formula & space group & system & method & remark & theoretical lowest direct band-gap energy E$_{dir}$ [eV] & experimental value \\
\hline
ordered In$_{0.5}$Ga$_{0.5}$N & Cm & uniaxial strain ε = +0.8% along [100] & PBE0@PBE & - & 1.893 & In0.5Ga0.5N (alloy, wurtzite, P63mc): band gap 1.75 eV (film, 295 K, optical absorption) \\
ScNbO$_{4}$ & P$\bar{4}$m2 & - & GGA-PBE & - & 2.146 & ScNbO4 (P2/c): optical gap 4.8 eV (from a fit with excitons, not a Tauc plot, at room temperature, by diffuse reflectance, on a powder) \\
SnGeO2 & - & sheet & HSEsol & - & 4.088 & - \\
ordered Ge$_{0.5}$Si$_{0.5}$O$_{2}$ & Cmmm & (100) biaxial strain, ε = -2% & GW (G0W0@PBE) & - & 6.219 & - \\
Ga$_{5}$AlN$_{6}$ & Cm & (001) biaxial strain, ε = +2.4% & r²SCAN & - & 2.186 & - \\
ZrTiO4 & Cmmm & -2.4% biaxial strain in the (100) plane, other dimensions held & r²SCAN & - & 2.868 & unstrained ZrTiO4 (alloy, Pbcn): band gap 3.65 eV (diffuse reflectance at room temperature) \\
ZrSnS$_{4}$ & - & ultrathin sheet & GLLB-SC & - & 1.785 & - \\
Li$_{2}$BiNbO$_{6}$ & R3 & - & GGA-PBE & - & 1.503 & - \\
Be$_{3}$ZnSe$_{4}$ & P$\bar{4}$3m & - & r²SCAN & - & 3.167 & - \\
ScSbSTe$_{2}$ & - & ultrathin sheet & HSEsol & doubtful: the step to a band edge, which was taken from another method's bands, may not hold here & 0.807 & - \\
Sn2Ge2SSe3 & Pm & -3% biaxial strain in the (001) plane, other dimensions held & r²SCAN & doubtful: the gap is so narrow that the bands may be crossed or inverted & 0.738 & - \\
21R-SiC & R3m & (11$\bar{2}$0) biaxial strain, ε = +1% & DFT-LDA & - & 2.866 & unstrained SiC (cubic, F-43m): smallest direct gap 6.0 eV (300 K) \\
InCuS$_{2}$ & P3m1 & - & HSEsol & - & 1.553 & InCuS2 (chalcopyrite, I-42d): band gap 1.55 eV (direct) \\
Hf$_{2}$CO$_{2}$ & I$\bar{4}$m2 & under an applied pressure of 3 GPa & HSE & - & 1.353 & - \\
Mo2S3Se & P21/m & - & GW (G0W0@PBE) & - & 1.799 & - \\
In$_{2}$SbAsSe$_{3}$Te$_{3}$ & - & ultrathin sheet & HSE06@PBE & - & 1.283 & - \\
PtSSe & - & ultrathin sheet & DFT-LDA & - & 1.607 & - \\
CdSiCS & P3m1 & - & HSE & - & 1.842 & - \\
GaAs & - & - & GGA-PBE & - & 0.145 & band gap 1.4 eV (300 K) \\
La$_{2}$S$_{2}$Te & P$\bar{3}$m1 & lattice fixed to that of Nd$_{2}$S$_{2}$Te & GGA-PBEsol & - & 1.996 & - \\
h-BN & - & (0001) biaxial strain, ε = -3% & GW (G0W0@PBE) & - & 5.466 & BN (hexagonal layered, P63/mmc): smallest direct gap 6.36 eV (film, 300 K, photocurrent excitation spectroscopy) \\
Hf$_{2}$ZrSnS$_{8}$ & P$\bar{4}$2m & under an applied pressure of 5 GPa & HSEsol & - & 1.566 & - \\
ordered In$_{0.75}$Ga$_{0.25}$Se & P3m1 & - & DFT-LDA & doubtful: the gap is so narrow that the bands may be crossed or inverted & 0.111 & - \\
MnAlF$_{5}$ & Cmcm & collinear AFM, moments changing sign from one (001) plane to the next & DFT-LDA & - & 2.747 & - \\